L12-ordered CoPt3, uniaxial strain ∥ [110]: -1.5% / BEEF-vdW (remark: doubtful) / magnetic moment: 0.77 μB/atom [measured: unstrained Co0.25Pt0.75 (Pm-3m): saturation moment per atom = 0.61 μB]
SbOCl [P4/nmm] / HSE06+D3 / volume: 18.0 Å3/atom [measured: SbOCl (P21/c): volume = 22.66 Å³/atom (diffraction)]
C6H18Cr2N12 [R-3], at 4 GPa / optB86b-vdW / magnetic moment: 0.16 μB/atom
monoclinic C6H7N3O3 [No. 14], +0.8% biaxial strain parallel to (001) / rVV10 / strain energy per atom: 0.115 meV/atom / mean in-plane normal stress in the tension-positive convention: 0.269 GPa
trigonal Mg6SSe4Te [No. 156] / DFT (PBEsol) / direction-averaged hole mass mh (harmonic mean): 0.493 mₑ
triclinic C7H7Cl2CuN7 [No. 2], at p = 1.5 GPa / r2SCAN meta-GGA / magnetic moment: 0.04 μB/atom
C11H24Cl6Tl2Te2 [P-1] / r2SCAN+D3(BJ)-ATM / volume: 13.7 Å3/atom
Tl-2212 (Ba2CaCu2Tl2O8), at p = 12 GPa / PBEsol+DMFT / largest paramagnetic-state d-shell local moment at long times: 0.105 μB / largest unscreened (instantaneous) d-shell local moment: 0.715 μB / ratio of the quasiparticle effective mass to the band mass: 1.339
trigonal AuCd2SnBi intermetallic [No. 156] / MACE-MPA-0 (machine-learned potential) / elastic stiffness constant C44: 18.38 GPa / ν (Hill average): 0.424 / polycrystalline longitudinal elastic wave velocity vl: 2.395 km/s / polycrystalline shear wave velocity: 0.869 km/s / elastic Debye temperature θD: 97.42 K
tetragonal YSc2Pd3 intermetallic [No. 123] / TASK / calculated energy gap: 0.00 eV
cubic TiTaRe4 intermetallic [No. 216] / SOGGA / DOS within ~0.2 eV of EF: 1.243 states/eV per atom
tetragonal Sr3TiGeO7 [No. 107] / MACE-MPA-0+D3(BJ) (machine-learned potential) / volume: 12.7 Å3/atom
tetragonal In2Ge2O7 [No. 96] / DSH / calculated energy gap: 5.08 eV [measured: In2Ge2O7 (C2/m): band gap = 4.43 eV]
tetragonal Sc4FeIr intermetallic [No. 123] / r2SCAN meta-GGA / calculated energy gap: 0.00 eV
monoclinic lanthanum yttrium gold silicide La3YAu4Si4 [No. 12] / DFT (PBEsol) / heat of formation: -0.88 eV atom⁻¹
orthorhombic ScPtCoCu intermetallic [No. 47] / rMS-RPBEl / DOS within ~0.2 eV of EF: 0.491 states/eV per atom / mean Fermi speed: 3.851 10⁵ m/s / spin polarization near EF: -57.40 % / largest on-site spin moment: 1.352 μB
tetragonal uranium zinc germanide UZn2Ge2 [No. 139] / SevenNet-0 (machine-learned potential) / elastic stiffness constant C11: 100.4 GPa / elastic stiffness constant C12: 74.47 GPa / elastic stiffness constant C13: 57.61 GPa / elastic stiffness constant C33: 118.6 GPa / elastic stiffness constant C44: -16.87 GPa
AlB2-type YB2 [P6/mmm] / rMS-RPBEl / volume: 12.2 Å3/atom [measured: volume = 11.98 Å³/atom (diffraction)]
rhombohedral In4Al3P6Sb [No. 160] / PET-OMat-S (machine-learned potential) / minimum optical phonon frequency ω_min at the Γ point (imaginary modes negative): 31.16 cm^-1
tetragonal Zn3Se2Te [No. 119], uniaxial strain ∥ [100]: +2% / WC+SOC / average electron effective mass: 0.07 mₑ
trigonal cesium scandium manganese bromide CsScMnBr6 [No. 149] / DFT (PBEsol) / largest on-site spin moment: 4.377 μB
tetragonal FeSbO4 [No. 109] / SCAN+rVV10 (remark: doubtful: it includes the strain energy of another functional's geometry) / heat of formation: -1.62 eV atom⁻¹
trigonal chromium vanadium molybdenum nitride CrV2MoN4 [No. 164], ordered P-3m1 structure with 9% unlike-atom pairs / AM05 (remark: doubtful: it includes the strain energy of another functional's geometry) / heat of formation: -1.10 eV atom⁻¹
tetragonal V2RhPt intermetallic [No. 123] / HISS / calculated energy gap: 0.00 eV